DFT results

SevenNet-0 (machine-learned potential) gives intermetallic NiZnInSn in P3m1, #156 a lowest optical phonon at the zone centre (negative if imaginary) of 95.90 cm⁻¹.

r²SCAN predicts that intermetallic Au3Sn in Fm-3m, #225 (lattice fixed to that of Au3Pb) (remark: without LO-TO splitting) has a top optical phonon of 76 cm⁻¹.

rev-vdW-DF2 predicts that SnCdO2 (tin cadmium oxide) in Pm, #6 (under 1.5 GPa) has a density of 7.436 g/cm³, a mean distance to the nearest neighbour of 2.176 Å and a mean distance from the Cd site to its 3 nearest neighbours of 2.379 Å.

PET-MAD-S 1.6 (machine-learned potential) predicts that HfNbCN in P3m1, #156 (remark: without LO-TO splitting) has a top optical phonon of 695 cm⁻¹.

PBE+D3(BJ) predicts that rhombohedral SbI3 in R-3, #148 (under 4 GPa) has a static permittivity of 19.3. Experiment gives SbI3 (R-3) at ambient pressure a static permittivity of 9.1 (293 K, at 375 MHz).

SevenNet-0 (machine-learned potential) gives rutile SnO2 (uniaxial strain ε = +3% along [001]) (remark: without LO-TO splitting) a top optical phonon of 694 cm⁻¹. Experiment gives unstrained SnO2 (rutile (cassiterite), P42/mnm) a highest zone-centre phonon of 773 cm⁻¹ (Raman).

rev-vdW-DF2 predicts that an ultrathin sheet of BN (+1% equibiaxial in-plane strain) has an ionization potential of 6.01 eV.

GGA-PBE predicts that CdHgZnS3 (cadmium mercury zinc sulfide) in P3m1, #156 has a volume of 24.3 Å³ per atom.

MACE-MPA-0+D3(BJ) (machine-learned potential) predicts that LiH2OCl in Cmcm, #63 has a volume of 11.4 Å³ per atom. When LiH2OCl (Cmcm) is measured, the volume is 11.10 Å³/atom (diffraction).

PET-MAD-S 1.6 (machine-learned potential) predicts that Ba2TiSnO6 (barium titanium tin oxide) in P4mm, #99 (ε_biax = -0.5% in the (001) plane) has an energy relative to the unstrained cell of 0.675 meV/atom and a mean in-plane stress, positive in tension of -1.615 GPa.

SCAN predicts that Hf2Ti2AlN3 (hafnium titanium aluminum nitride) in P-3m1, #164 has a density of states within about 0.4 eV of the Fermi level of 0.273 states/eV per atom.

GGA-PBE gives rock-salt NbC in Fm-3m a density of states within about 0.2 eV of the Fermi level of 0.371 states/eV per atom, a mean Fermi velocity of 8.039 10⁵ m/s, a shear modulus (Hill average) of 202.2 GPa, a Young's modulus (Hill average) of 495.7 GPa, an elastic constant C11 of 656.5 GPa and an elastic constant C12 of 123.9 GPa. When it is measured, the shear modulus is 200 GPa (cubic, 293 K), the Young's modulus is 580 GPa, the C11 is 620 GPa (rock salt, single crystal) and the C12 is 200 GPa (rock salt, single crystal).

HSEsol predicts that SnZnSSe in P-6m2, #187 has a calculated smallest direct gap of 1.587 eV.

GGA-PBE gives intermetallic Hf5CrIn2 in I4/mcm, #140 an energy of formation of -0.11 eV per atom.

GGA-PBEsol gives Zr5Al2C3 (zirconium aluminum carbide) in R-3m, #166 a lowest optical phonon at the zone centre (negative if imaginary) of 61.02 cm⁻¹.

GGA-PBEsol predicts that LaCu2 in P6/mmm has an energy of formation of -0.17 eV per atom.

GGA-PBE predicts that Hf5CN4 in R-3m, #166 (ε_biax = -2.4% in the (0001) plane, all other strains zero) has a mean distance to the nearest neighbour of 2.233 Å, a shortest distance from Hf to its first shell of neighbours of 2.229 Å and a longest distance from Hf to its first shell of neighbours of 2.277 Å.

DFT-LDA gives In4SbN3 in P-43m, #215 a Poisson's ratio (Hill average) of 0.382, a Vickers hardness (empirical estimate) of 3.955 GPa, a longitudinal speed of sound in a polycrystal of 4.458 km/s, a transverse speed of sound in a polycrystal of 1.952 km/s and an elastic Debye temperature of 246.7 K.

r²SCAN gives PbHfO3 (lead hafnium oxide) in P4mm, #99 (under 4 GPa) a calculated band gap of 2.69 eV. As measured, PbHfO3 (perovskite, Pbam) at ambient pressure has a band gap of 3.4 eV (optical measurement).

GGA-PBE gives Nb2CSi in R-3m, #166 a volume of 14.3 Å³ per atom.

GGA-PBE predicts that BaCaCu2O4 in Amm2 has a calculated band gap of 0.00 eV.

PBE+D3(BJ) predicts that SnWS2Se2 in P3m1, #156 has a density of 6.964 g/cm³, a mean distance to the nearest neighbour of 2.553 Å, a lattice constant a of 3.424 Å, a lattice constant c of 12.32 Å and a mean distance from the W site to its 6 nearest neighbours of 2.519 Å.

SevenNet-0 (machine-learned potential) gives SnSi3Ge4 in P-43m, #215 an energy of formation of 0.02 eV per atom.

GGA-PBEsol predicts that α-Sn has a volume of 34.8 Å³ per atom. In the lab, it shows a volume of 34.19 Å³/atom (diffraction).